Computed values

crystal, symmetry, system, measured, method, remark, result
TaNi3, Pmmn, -, -, HSE06, without LO-TO splitting, top zone-centre optical mode 274 cm-1
V2ZrN3, "P4/mmm, no. 123", -, -, PET-OMat-S (machine-learned potential), -, elastic tensor component C44 99.53 GPa; Voigt-Reuss-Hill Poisson ratio ν_VRH 0.274; longitudinal wave speed cL in a polycrystal 8.064 km/s; aggregate shear-wave velocity VS 4.500 km/s; Debye temperature derived from elastic moduli 689.0 K
ScZrInGa, P4mm, -, -, PBEsol, -, average volume per atom 20 A^3/atom
Au4PdSc, "C2/m, no. 12", -, -, PET-OMAD-S (machine-learned potential), -, ΔHf -0.5 eV per atom
IrPSe, "P2_13, no. 198", -, -, PBEsol, -, hole effective mass (harmonic mean over directions) 0.465 m_e; polycrystalline shear modulus in the Voigt-Reuss-Hill approximation 119.6 GPa; modulus of elasticity (Hill average) 297.9 GPa; elastic tensor component C11 410.1 GPa; elastic tensor component C12 87.49 GPa
ordered Ge0.25Si0.75, "P2/m, no. 10", "-1.5% biaxial strain in (010), no Poisson relaxation", -, HSE06, -, computed band gap Eg 0.7 eV
Mn6SiGe2, "P-62m, no. 189", -, -, r2SCAN, -, DOS within ~0.2 eV of EF 0.413 states/eV per atom; degree of spin polarisation around EF -60.19 %; polycrystalline shear modulus in the Voigt-Reuss-Hill approximation 66.95 GPa; modulus of elasticity (Hill average) 171.2 GPa; elastic tensor component C11 230.1 GPa; elastic tensor component C12 64.75 GPa
rock-salt lead selenide, "Fm-3m, no. 225", +2.25% [110]/[001] shear strain, "unstrained PbSe (cubic, Fm-3m): band gap 0.27 eV (300 K)", LC-ωPBE, -, computed band gap Eg 4.1 eV
Sn2InFe3, "P6/mmm, no. 191", -, -, LDA (VWN), not the ground state, magnetization M 0.8 Bohr magnetons per atom
ordered SrAs0.25P2.75, "P1, no. 1", -, -, r2SCAN, -, computed Eg (direct) 1.742 eV
AlInNb2O8, P2, -, -, PBEsol, -, B0 196 GPa
TiPt2Ga, P63/mmc, -, -, r2SCAN, -, "phonon-limited basal-plane resistivity at 300 K 22.44 μΩ·cm; ρc (phonon-limited, 300 K) 98.50 μΩ·cm; electron-phonon coupling constant λ 0.388; electron mean free path at 300 K 6.362 nm"
BiNa2IO6, "Fm-3m, no. 225", -, -, HSE06, doubtful: two programs disagree under PBEsol, computed band gap Eg 2.3 eV
lanthanum vanadate (LaVO4), "I4_1/a, no. 88", initialized in the I41/a phase, "LaVO4 (monoclinic monazite, P21/c): band gap 3.5 eV (powder)", HSE06, -, computed band gap Eg 4.6 eV
alumina (Al2O3), "R-3, no. 148", -, Al2O3 (phase not stated): band gap 8.7 eV (approximate value), GW (G0W0@HSE06), -, computed band gap Eg 9.4 eV
AlIn2AgF6, "Fm-3m, no. 225", -, -, HLE16, -, CBM effective mass 0.71 m_e